DFT results

- cubic tricesium antimonide [Fm-3m], +2.4% uniaxial strain along [110], other dimensions held: HSE06@PBE calculated E_g 1.4 eV [lab value: unstrained Cs3Sb (DO3, Fm-3m): band gap 1.6 eV]
- ordered GaP0.5As0.5 [Pmn21], on the lattice of In2PAs: LDA calculated E_g 0.0 eV [lab value: unstrained GaP0.5As0.5 (alloy, F-43m): band gap 2.0 eV (300 K)]
- ordered Sc0.5In0.5N [R-3m], at 8 GPa: GW (G0W0 from PBE) calculated E_g 3.0 eV
- LiPdAl2 [Fm-3m]: PBE calculated E_g 0.0 eV
- B3 magnesium monosulfide: PBE0@PBE calculated E_g 5.3 eV
- hexagonal ReB2 [P63/mmc]: rSCAN calculated E_g 0.0 eV
- Pb2ZrTiO6 (lead zirconate titanate 50/50) [R3m]: LDA calculated E_g 2.6 eV
- HfMo3N4 [P2/m]: r2SCAN calculated E_g 0.0 eV
- scrutinyite (plumbic oxide), +1% biaxial strain in the (100) plane: PBE calculated E_g 0.0 eV [lab value: unstrained PbO2 (β, P42/mnm): optical gap 1.7 eV]
- Ta3WC2N2 [Cm], +2.4% biaxial strain in the (100) plane, other dimensions held: PBEsol calculated E_g 0.0 eV
- SnZrBi2Br2, 2D form: HSE06 calculated E_g 0.0 eV
- TiGeSiO6 [P2], -3% uniaxial strain along [010], other dimensions held: r2SCAN calculated E_g 5.0 eV
- ScInNb2O8 [P2], +1.5% shear strain between [001] and [010]: PBEsol calculated E_g 3.3 eV
- MnCl2, sheet: HSE06 calculated E_g 4.8 eV
- TiSn3S4Se4 [Cm], -1.5% uniaxial strain along [100]: PBEsol calculated E_g 0.0 eV
- 1T-hafnium(IV) selenide, +1.6% uniaxial strain along [11-20], other dimensions held: GW (G0W0 from PBE) calculated E_g 0.9 eV [lab value: unstrained HfSe2 (1T octahedral layered, P-3m1): band gap 1.13 eV]
- CuZn [P4/mmm]: LDA calculated E_g 0.0 eV [lab value: CuZn (Pm-3m): band gap 0 eV (metallic, no gap)]
- KSrN [P42/mmc]: PBE calculated E_g 0.0 eV
- CsPbBrCl2 [P4/mmm]: PBEsol calculated E_g 1.8 eV [lab value: CsPbBrCl2 (alloy, Pnma): band gap 2.88 eV]
- Zn2GeSnO6 [R3]: PBEsol calculated E_g 1.8 eV
- α-quartz-type carbon dioxide, at 2.5 GPa: GW (G0W0 from PBEsol) calculated E_g 9.1 eV
- Bi2FeAlO6 [C2/m]: HSE03 calculated E_g 0.0 eV
- Ga4AlSbAs4 [R3m]: PBE calculated E_g 0.0 eV
- Hf4ZnSn [C2/m]: revPBE calculated E_g 0.0 eV
- 3R-molybdenum(IV) selenide, -1% biaxial strain in the (0001) plane: GFN1-xTB (tight binding) (remark: doubtful: it relaxed to a cell whose proportions differ from the given one's by over 8%) calculated E_g 1.1 eV [lab value: MoSe2 (R3m): optical gap 1.54 eV (nanostructure, 1 layer, photoluminescence)]
- Ga3Se2S, 2D form, -1.5% biaxial strain in its plane: HSE06@PBE calculated E_g 3.1 eV
- stannite Cu2HgSiTe4 [I-42m]: RPBE+D3 (remark: doubtful: the gap is so narrow that the bands may be crossed or inverted) calculated E_g 0.1 eV
- Y2Ge2Te5 [P-3m1]: LDA calculated E_g 0.9 eV
- 2H-Si0.5Ge0.5: PBEsol calculated E_g 0.3 eV [lab value: Si0.5Ge0.5 (alloy, amorphous): optical gap 1.43 eV (film, hydrogenated a-Si,Ge:H, about 50 at.% Ge, magnetron sputtered, Tauc plot)]
- GeSi5N8 [F-43m]: HSE06@PBE calculated E_g 4.8 eV
- GeSb2S4 [R3m]: HSE06 calculated E_g 0.4 eV
- orthorhombic zinc silicon nitride, -3% uniaxial strain along [010], other dimensions held: vdW-DF-cx calculated E_g 3.8 eV